Calculated properties

Compound & Space group & Case & Functional & V/N [A^3/atom] & observed \\
\hline
HfWN & Cm & - & GGA-PBE & 13.6 & - \\
scheelite LaNbO$_4$ & - & - & r²SCAN & 14.2 & LaNbO4 (C2/c): volume 13.95 Å³/atom (diffraction) \\
SnGe$_2$ (tin germanide) & P$\bar{3}$m1 & - & PET-OMAD-S (machine-learned potential) & 26.6 & - \\
B$_3$PSb$_2$ & I$\bar{4}$m2 & - & PET-MAD-S 1.6 (machine-learned potential) & 15.7 & - \\
MoRu2Al & Fm-3m & - & GGA-PBE & 14.3 & - \\
Cu$_2$BiSbO$_4$ & P2$_1$/m & - & SevenNet-0+D3(BJ) (machine-learned potential) & 13.8 & - \\
GeSi$_3$O$_8$ & C2/m & uniaxial [001] strain of +1% & DFT-LDA & 8.1 & - \\
PbGeBr2I2 & R-3m & - & DFT-LDA & 31.9 & - \\